Computed values

tantalum niobium carbide TaNbC2 (space group P4/mmm, tetragonal) / r²SCAN / volume: 11 Å³/atom
HfZrC2 (space group R-3m) / GGA-PBE / volume: 13 Å³/atom
zinc-blende GaAs (space group F-43m, cubic) / GGA-PBE / volume: 24 Å³/atom [experiment: volume = 22.59 Å³/atom (diffraction)]
intermetallic TiRhIrAl (space group P4mm, tetragonal) / GGA-PBE / volume: 14 Å³/atom